First-principles data

As measured, Pb0.8Sn0.2Te (alloy, Fm-3m) has a thermal conductivity of 0.92 W/(m K) (295 K, less the electrons' part).
Q: What does DFT-PBEsol give for Pb4SnTe5 (Immm)?
A: The lowest optical phonon frequency at Γ (imaginary shown as negative) is 27.84 1/cm, the lattice thermal conductivity (κxx + κyy + κzz)/3 at 300 K is 1.626 W/(m·K) and the mean κ_lat of the monoisotopic crystal at T = 300 K is 1.632 W/(m·K).

Task: estimate the DFT-r2SCAN result for MgHfPd2 intermetallic (Fm-3m, #225) (+3% equibiaxial strain in (111)).
Answer: lowest optical phonon frequency at Γ (imaginary shown as negative) 79.12 1/cm

Task: estimate the DFT-r2SCAN result for CuAl intermetallic (P4/mmm, #123).
Answer: lowest optical phonon frequency at Γ (imaginary shown as negative) 245.0 1/cm

Task: estimate the MACE-MPA-0+D3(BJ) (machine-learned potential) result for ZnBeI3Br (P1, #1).
Answer: lowest optical phonon frequency at Γ (imaginary shown as negative) 46.20 1/cm